First-principles data

With r2SCAN+rVV10, we obtain for WTaTe₄ (#31) an atomic volume of 26.1 Å³ per atom.
With r2SCAN+rVV10, we obtain for NdLiS₂ (#166) an atomic volume of 21.8 Å³ per atom.
Calculations on V₂PbO₇ (#176) with r2SCAN+U yield an atomic volume of 17.6 Å³ per atom.
Calculations on Ca4(CN2)N2 (P-1) with DFT-HSE06 yield an atomic volume of 16.0 Å³ per atom.
Calculations on Mo₈Si₁₅As (#99) with DFT-r2SCAN yield an atomic volume of 13.5 Å³ per atom.
With r2SCAN+rVV10, we obtain for InMgYS₄ (#91) an atomic volume of 23.4 Å³ per atom.
With DFT-HSE06, we obtain for Sn₂GeO₆ (#150) an atomic volume of 10.9 Å³ per atom.
With DFT-r2SCAN, we obtain for CaHfO3 (R-3) an atomic volume of 13.5 Å³ per atom.
With DFT-r2SCAN, we obtain for MgAs2O6 (C2/c) an atomic volume of 12.8 Å³ per atom.
Calculations on 2H-niobium(IV) sulfide (spin polarisation off) with r2SCAN+rVV10 yield an atomic volume of 19.4 Å³ per atom.
Calculations on ZrBa₂Se₂S₂ (#62) with DFT-r2SCAN yield an atomic volume of 32.6 Å³ per atom.
Measurements on Ni21B6Sb2 (Fm-3m) find a volume of 10.22 Å³/atom (diffraction). Calculations on tau-boride Ni₂₁B₆Sb₂ with DFT-r2SCAN yield an atomic volume of 10.0 Å³ per atom.